Crystal & Symmetry & System & Theory & Remark & top zone-centre optical mode [cm^-1] & lab value \\
\hline
AlLaN₃Sc & #107 & - & PET-OMat-S (machine-learned potential) & without LO-TO splitting & 757 & - \\
B2 AlRu & #221 & - & PBEsol & without LO-TO splitting & 322 & - \\
Ge₃Si₂Sn & #44 & uniaxial strain ∥ [001]: +1%, transverse dimensions constant & SevenNet-0 (machine-learned potential) & without LO-TO splitting & 332 & - \\
AgBiF4 & R-3m & - & LDA & without LO-TO splitting & 419 & - \\
BP & - & 2D slab & PBE+D3(BJ) & without LO-TO splitting & 966 & - \\
C & Fd-3m & +1.5% uniaxial strain along [001] & PBEsol & without LO-TO splitting & 1294 & unstrained C (diamond, Fd-3m): highest zone-centre phonon = 1332 cm⁻¹ (single crystal, T2g, Raman) \\
ZrS2 & P-3m1 & - & r2SCAN+rVV10 & without LO-TO splitting & 329 & highest zone-centre phonon = 335 cm⁻¹ (Raman at room temperature) \\
BiH₆KMg & #156 & - & MACE-MPA-0 (machine-learned potential) & without LO-TO splitting & 1631 & - \\
GeSSe & - & sheet, on the lattice of SnSSe & PBEsol & without LO-TO splitting & 323 & - \\
BaTe₂ & #140 & (001)-plane biaxial strain: +2%, cell clamped out of plane & r²SCAN & without LO-TO splitting & 175 & - \\
AgCuInIr & #47 & - & vdW-DF-cx & without LO-TO splitting & 215 & - \\
CuPt-ordered In₀.₅Ga₀.₅Sb & - & - & PBE+D3(BJ) & without LO-TO splitting & 213 & - \\
LaLuO₃ & #156 & - & PBEsol & without LO-TO splitting & 528 & - \\
BCaF₁₀P & #189 & - & PET-MAD-S 1.6 (machine-learned potential) & without LO-TO splitting & 1108 & - \\
ordered Ti₀.₅Zr₀.₅S₂ & #156 & ε_[112̄0] = -1.5%, uniaxial & PBE+D3(BJ) & without LO-TO splitting & 370 & - \\
GaLi₃SrTe₄ & #215 & - & PBEsol & without LO-TO splitting & 373 & - \\
CaZnCl4 & P2/m & - & PBE+D3(BJ) & without LO-TO splitting & 286 & - \\
L10 FeNi & - & -2% biaxial strain parallel to (001) & SevenNet-l3i5 (machine-learned potential) & without LO-TO splitting & 230 & - \\
ordered TiHg₀.₅Cd₀.₅ & #225 & - & PBE & without LO-TO splitting & 197 & - \\
GaInNSb & #25 & - & SevenNet-0 (machine-learned potential) & doubtful: it relaxed to a cell whose proportions differ from the given one's by over 8%; without LO-TO splitting & 340 & - \\
InAlSb2 & P3m1 & +0.75% uniaxial strain along [11-20] & PBEsol & without LO-TO splitting & 304 & - \\
ordered K₀.₅Li₀.₅TaO₃ & #155 & - & SevenNet-l3i5 (machine-learned potential) & without LO-TO splitting & 900 & - \\
Li2O & Fm-3m & +2% biaxial strain in the (111) plane, other dimensions held & PBE+D3(BJ) & without LO-TO splitting & 539 & unstrained Li2O (antifluorite, Fm-3m): highest zone-centre phonon = 520 cm⁻¹ (powder, Raman spectroscopy) \\
InIr & Pm-3m & - & PET-OMat-S (machine-learned potential) & without LO-TO splitting & 153 & - \\
MnCo2Ge & Fm-3m & - & PBE & without LO-TO splitting & 264 & - \\
FNZr & #216 & ε_[001] = -1%, uniaxial & PBEsol & without LO-TO splitting & 538 & - \\
Hg₂MgSTe₂ & #156 & - & PBEsol & without LO-TO splitting & 346 & - \\
L12 Pd₃Ti & - & in the unit cell of TiZn₃ & PBEsol & without LO-TO splitting & 221 & - \\
ordered Na₀.₅Li₂.₅P & #156 & +1% biaxial strain parallel to (0001) & PBEsol & without LO-TO splitting & 455 & - \\
ordered In₀.₅Al₀.₅As₀.₅Sb₀.₅ & #160 & ε_[0001] = -1%, uniaxial & PET-OMAD-S (machine-learned potential) & without LO-TO splitting & 345 & - \\
GeTi & #216 & in the unit cell of SnGe & PBEsol & without LO-TO splitting & 192 & - \\
N₂ScY & #123 & +1.8% shear deformation between [001] and [110] & WC & without LO-TO splitting & 525 & - \\